Computed values

- pyrite-type osmium disulfide: BLYP average volume per atom 16.2 Å3/atom; vs measured: volume 14.79 Å³/atom (diffraction)
- BaBiO3 (barium bismuthate) (Pm-3m): PET-OMat-S (machine-learned potential) average volume per atom 17.4 Å3/atom; vs measured: BaBiO3 (C2/m): volume 16.35 Å³/atom (diffraction)